Calculated properties

| compound | symmetry | system | experiment | theory | V/N [Å3/atom] |
|---|---|---|---|---|---|
| ordered Hf₀.₂₅Zr₀.₇₅O₂ | P4̄2m | - | - | MACE-MPA-0 (machine-learned potential) | 12 |
| ordered AlTe₀.₂₅Se₀.₂₅S₀.₅ | P3m1 | - | - | r2SCAN+D3(BJ) | 25 |
| CSi₅ | P3m1 | - | - | RPBE | 17 |
| 24R-carborundum | - | 4 GPa | SiC (24-layer polytype, R3m) at ambient pressure: volume = 10.37 Å³/atom (diffraction) | PET-OMat-S+D3(BJ) (machine-learned potential) | 10 |
| AlGa₂ScO₆ | Cm | - | - | MACE-MPA-0 (machine-learned potential) | 11 |
| WSb | P63/mmc | - | - | DFT (PBE) | 22 |
| ordered GaTe₀.₂₅Se₀.₂₅S₀.₅ | Fmm2 | ε_[001] = -1.5%, uniaxial | - | r2SCAN meta-GGA | 24 |
| HfZrTiN3 | P-6m2 | - | - | DFT (PBE) | 11 |
| α-ditantalum carbide | - | - | volume = 13.77 Å³/atom (293 K, diffraction) | PW91 | 14 |
| ordered Ti₀.₅Zr₀.₅S₂ | P3̄m1 | +2.4% (0001) biaxial strain | - | r2SCAN+D3(BJ) | 22 |
| TiNbC2 | R-3m | - | - | DFT (PBE) | 11 |
| AlFeLa₂O₆ | R3̄ | +1.5% (0001) biaxial strain | - | DFT (PBEsol) | 11 |